First-principles data

With MS0, we obtain for RbTlS in R3m an enthalpy of formation of -0.75 eV atom⁻¹.
Calculations on NiAs-type MgTe (+1% biaxial strain in the (0001) plane) with TPSSh yield a theoretical bandgap of 1.50 eV. In experiments on unstrained MgTe (zincblende, F-43m), the band gap is 3.4 eV (direct, low temperature).
Calculations on CdHgSeTe in Pmm2 with r2SCAN+D3(BJ)-ATM yield an average volume per atom of 31.8 Å3/atom.
With GGA-PBEsol, we obtain for Zn$_5$CdS$_4$Te$_2$ in Cm a theoretical bandgap of 0.82 eV.
With r²SCAN, we obtain for W$_2$Rh$_2$CuAl$_3$ in P4mm a density ρ of 10.39 g/cm³, an average nearest-neighbor distance of 2.655 Å, a cell parameter a of 3.786 Å, a c of 8.004 Å and a mean Rh-site bond distance (CN = 12) of 2.685 Å.
Calculations on NaLiGa2Te4 in I-4 with PET-OMAD-S+D3(BJ) (machine-learned potential) yield an average volume per atom of 30.0 Å3/atom.
With GGA-PBEsol, we obtain for MgZrRh in P4/nmm an in-plane ρλ product of 13.76 10⁻¹⁶ Ω m², a c-axis resistivity scaling figure of merit (ρ$_{0λ}$) of 27.55 10⁻¹⁶ Ω m², a ν$_H$ of 0.244, a longitudinal sound velocity v$_l$ (polycrystalline) of 4.904 km/s, a transverse sound velocity v$_t$ of the polycrystalline aggregate of 2.855 km/s and a Debye characteristic temperature from elastic data of 360.7 K.
With GGA-PBEsol, we obtain for CaHg$_2$Sb$_2$ in P$\bar{3}$m1 a lowest ω$_{opt}$(Γ) (< 0 if imaginary) of 28.78 cm⁻¹.
With PBEsol+SOC, we obtain for TaAu$_2$ in P6/mmm an electronic DOS in a window of about ±0.2 eV centered on the Fermi energy of 0.319 states/eV per atom, a mean Fermi speed of 6.463 10⁵ m/s, a modulus of rigidity (Hill average) of 73.10 GPa, a modulus of elasticity (Hill average) of 197.6 GPa, an elastic tensor component C$_{11}$ of 359.3 GPa and an elastic tensor component C$_{12}$ of 193.4 GPa.
Calculations on Ca$_2$SnPtO$_6$ in C2/m with r²SCAN (remark: doubtful) yield an electron effective mass of 1.17 m_e.
With r²SCAN, we obtain for YRhTe in F$\bar{4}$3m (-0.8% biaxial strain in the (111) plane) an average volume per atom of 22.7 Å3/atom.
With r²SCAN, we obtain for Pb$_3$Hg$_2$Se$_2$Te$_3$ in R3m an average volume per atom of 30.0 Å3/atom.
Calculations on wurtzite CdSe in P6$_3$mc with GGA-PBEsol yield an average volume per atom of 28.3 Å3/atom. Experiment gives it a volume of 28.05 Å³/atom (diffraction).
Calculations on chalcopyrite CuInS$_2$ in I$\bar{4}$2d (-1% biaxial strain in the (100) plane) with GGA-PBEsol (remark: without LO-TO splitting) yield a maximum zone-center phonon frequency (no LO-TO splitting) of 322 cm⁻¹. As measured, unstrained CuInS2 (I-42d) has a highest zone-centre phonon of 328 cm⁻¹ (infrared spectroscopy).
Calculations on Cs3RbAu2P2 in Pm (+1.5% biaxial strain in the (001) plane) with r²SCAN yield a cell parameter a of 6.594 Å, a lattice parameter b of 6.746 Å, a c of 6.640 Å, a density ρ of 5.625 g/cm³, an average nearest-neighbor distance of 3.006 Å and a shortest P nearest-neighbour distance of 2.400 Å.
Calculations on Y$_2$Sc$_2$Se$_3$S in Pm (-2% biaxial strain in the (001) plane) with PET-OMat-S (machine-learned potential) (remark: without LO-TO splitting) yield a maximum zone-center phonon frequency (no LO-TO splitting) of 321 cm⁻¹.